First-principles data

When orthorhombic ordered Ge0.25Sn0.625Si0.125 (space group Cmm2) (biaxially strained by -1.5% in the (001) plane) is calculated with r²SCAN, the a is 4.320 angstrom, the b is 10.95 angstrom, the lattice parameter c is 10.55 angstrom, the mass per unit volume is 5.104 g/cm^3, the avg. NN distance rNN is 2.605 angstrom and the d_min(Si–first shell) is 2.607 angstrom.

When trigonal AlBP2 (space group P3m1) (at a pressure of 3 GPa) is calculated with r²SCAN, the a is 3.474 angstrom, the lattice parameter c is 5.950 angstrom, the mass per unit volume is 2.664 g/cm^3, the avg. NN distance rNN is 2.072 angstrom, the d_min(Al–first shell) is 2.245 angstrom and the longest center-to-vertex distance in the Al coordination polyhedron is 2.353 angstrom.

When trigonal ordered AlP0.5Sb0.5 (space group P3m1) (biaxially strained by +2% in the (0001) plane) is calculated with r²SCAN, the a is 4.183 angstrom, the lattice parameter c is 6.734 angstrom, the mass per unit volume is 3.363 g/cm^3, the avg. NN distance rNN is 2.473 angstrom, the d_min(Sb–first shell) is 2.619 angstrom and the longest center-to-vertex distance in the Sb coordination polyhedron is 2.674 angstrom.

We ran r²SCAN on rhombohedral Zn2HgBeS4 (space group R3m) (uniaxial strain ε = -1.5% along [1-100]) and found that its a is 3.748 angstrom, its lattice parameter c is 38.14 angstrom, its mass per unit volume is 4.979 g/cm^3, its avg. NN distance rNN is 2.260 angstrom, its d_min(S–first shell) is 2.078 angstrom and its longest center-to-vertex distance in the S coordination polyhedron is 2.534 angstrom.

We ran r2SCAN+D3(BJ) on monoclinic Mo2S2SeTe (space group Cm) (biaxially strained by +1% in the (100) plane) and found that its a is 12.98 angstrom, its b is 3.325 angstrom, its lattice parameter c is 5.748 angstrom, its mass per unit volume is 6.258 g/cm^3, its avg. NN distance rNN is 2.485 angstrom and its d_min(S–first shell) is 2.418 angstrom.

When AlMn2B2 MAB phase (biaxially strained by +2% in the (001) plane) is calculated with r²SCAN, the a is 2.926 angstrom, the b is 11.26 angstrom, the lattice parameter c is 2.792 angstrom, the mass per unit volume is 5.722 g/cm^3, the avg. NN distance rNN is 2.021 angstrom and the d_min(B–first shell) is 1.767 angstrom. Experiment gives AlMn2B2 (Cmmm) a = 2.92, b = 11.061, c = 2.896 Å (powder XRD, on the paper's own axes).

We ran r²SCAN on orthorhombic MgK2H3F (space group Immm) (at a pressure of 1.5 GPa) and found that its a is 3.914 angstrom, its b is 4.019 angstrom, its lattice parameter c is 13.17 angstrom, its mass per unit volume is 1.996 g/cm^3, its avg. NN distance rNN is 2.183 angstrom and its d_min(F–first shell) is 2.009 angstrom.

When AgCu2Al2 (space group Cm) is calculated with r²SCAN, the a is 8.961 angstrom, the b is 3.359 angstrom, the lattice parameter c is 6.404 angstrom, the mass per unit volume is 6.924 g/cm^3, the avg. NN distance rNN is 2.559 angstrom and the β (conventional cell) is 134.0 °.

When stannite Cu2CdSnSe4 (space group I-42m) (+1.5% uniaxial strain along [001]) is calculated with r²SCAN, the a is 5.818 angstrom, the lattice parameter c is 11.64 angstrom, the mass per unit volume is 5.681 g/cm^3, the avg. NN distance rNN is 2.474 angstrom, the d_min(Cd–first shell) is 2.661 angstrom and the longest center-to-vertex distance in the Cd coordination polyhedron is 2.661 angstrom. Measurements on unstrained Cu2CdSnSe4 (tetragonal, I-42m) find a = 5.832 Å and a density of 5.75 g/cm³ (experimental density).

When marcasite-type FeSe2 (space group Pnnm) (+3% biaxial strain in the (010) plane) is calculated with r²SCAN, the a is 4.926 angstrom, the b is 5.717 angstrom, the lattice parameter c is 3.690 angstrom, the mass per unit volume is 6.832 g/cm^3, the avg. NN distance rNN is 2.369 angstrom and the d_min(Se–first shell) is 2.369 angstrom. Experimentally, FeSe2 (Pnnm) has a = 4.788, b = 5.778, c = 3.582 Å (198 K, diffraction, on the paper's own axes). Experimentally, unstrained FeSe2 (marcasite, Pnnm) has a density of 7.05 g/cm³ (from X-ray cell).

We ran r²SCAN on trigonal Ti6N (space group P-31m) (biaxially strained by +1.5% in the (0001) plane) and found that its a is 5.192 angstrom, its lattice parameter c is 4.710 angstrom, its mass per unit volume is 4.550 g/cm^3, its avg. NN distance rNN is 2.081 angstrom, its d_min(Ti–first shell) is 2.081 angstrom and its longest center-to-vertex distance in the Ti coordination polyhedron is 2.081 angstrom.

We ran r²SCAN on orthorhombic ordered Sn0.5Ge0.5 (space group Imm2) and found that its a is 4.334 angstrom, its b is 12.95 angstrom, its lattice parameter c is 6.145 angstrom, its mass per unit volume is 5.530 g/cm^3 and its avg. NN distance rNN is 2.562 angstrom.

When anticotunnite Li2O (uniaxial strain ε = -1% along [010]) is calculated with r²SCAN, the a is 5.059 angstrom, the b is 3.059 angstrom, the lattice parameter c is 5.823 angstrom, the mass per unit volume is 2.202 g/cm^3, the avg. NN distance rNN is 1.936 angstrom and the d_min(O–first shell) is 1.928 angstrom. Experimentally, unstrained Li2O (Fm-3m) has a density of 2.013 g/cm³ (given as specific gravity).

When tetragonal HgCd2MgSe4 (space group I-42m) is calculated with HSE06, the a is 6.096 angstrom, the lattice parameter c is 12.23 angstrom, the mass per unit volume is 5.593 g/cm^3, the avg. NN distance rNN is 2.612 angstrom, the d_min(Cd–first shell) is 2.657 angstrom and the longest center-to-vertex distance in the Cd coordination polyhedron is 2.657 angstrom.

When rhombohedral ordered Ge0.25Si0.75 (space group R3m) (biaxially strained by +0.8% in the (0001) plane) is calculated with r²SCAN, the a is 3.914 angstrom, the lattice parameter c is 18.96 angstrom, the mass per unit volume is 3.107 g/cm^3, the avg. NN distance rNN is 2.372 angstrom, the d_min(Si–first shell) is 2.352 angstrom and the longest center-to-vertex distance in the Si coordination polyhedron is 2.406 angstrom.

We ran r²SCAN on InVO4 (space group Cmcm) and found that its a is 5.756 angstrom, its b is 8.519 angstrom, its lattice parameter c is 6.661 angstrom, its mass per unit volume is 4.672 g/cm^3 and its avg. NN distance rNN is 1.781 angstrom. In experiments on it, a = 5.733, b = 8.501, c = 6.559 Å (powder XRD, on the paper's own axes). In experiments on InVO4 (phase not stated), the density is 4.61 g/cm³ (crystalline phase).